| compound | symmetry | system | functional | result | lab value |
|---|---|---|---|---|---|
| MgGeN2 | R3m | +2.4% biaxial strain in the (0001) plane | GGA-PBEsol | lattice constant a 3.276 Å; lattice constant c 16.05 Å; density 4.172 g/cm³; mean distance to the nearest neighbour 1.895 Å; shortest distance from Ge to its first shell of neighbours 1.766 Å; longest distance from Ge to its first shell of neighbours 2.028 Å | unstrained MgGeN2 (Pna21): density = 4.41 g/cm³ (X-ray density, X-ray powder diffraction) |
| trigonal yttrium oxyfluoride | - | - | GGA-PBEsol | volume 12.9 Å³ per atom | volume = 13.10 Å³/atom (diffraction) |
| cesium iodide (CsI) | Fm-3m | - | GGA-PBEsol | bulk modulus 10 GPa | CsI (Pm-3m): bulk modulus = 12.6 GPa (295 K, average of room-temperature measurements in Landolt-Börnstein) |
| body-centered cubic potassium | - | uniaxial strain ∥ [110]: -2% | MACE-MPA-0 (machine-learned potential) | volume 74.5 Å³ per atom | unstrained K (Im-3m): volume = 75.62 Å³/atom (diffraction) |